Computed values

## trigonal Sc₃C₂Br (P3̄m1, no. 164)
DFT-r2SCAN results
volume: 15.8 A^3/atom

## tetragonal NiRh₂Pt₂ (I4/mmm, no. 139), (105) surface
DFT-r2SCAN results
workfunction: 5.17 eV

## Ti3Mo2Ru2 (R-3m)
DFT-r2SCAN results
E_compound − E_competing phases: 49 meV per atom
total density of states (TDOS) at EF: 0.35 per eV per atom

## rocksalt BaO, (100) surface
HSE06, as a correction to r²SCAN results
HSE06 ionization potential of the most stable surface: 3.70 eV
EA (HSE06): 0.38 eV
lab value: BaO (Fm-3m): ionisation energy = 5 eV (photoemission threshold), electron affinity = 0.57 eV

## monoclinic FeGeO₃ (C2/m, no. 12)
DFT-r2SCAN results
remark: the magnetic order is undecided
net spin moment: 0.80 μB/atom

## trigonal ordered Mg₀.₅Cd₀.₅Se₀.₅S₀.₅ (P3m1, no. 156)
r²SCAN+rVV10 results
B0: 56 GPa

## LiGeTaO5 (P21/c)
DFT-r2SCAN results
volume: 12.6 A^3/atom
lab value: volume = 12.50 Å³/atom (173 K, diffraction)

## triclinic Ge₉O₁₆ (P1, no. 1)
DFT-r2SCAN results
theoretical density: 5.91 g/cm³
E_compound − E_competing phases: 39 meV per atom
E_coh per atom: 4.92 eV per atom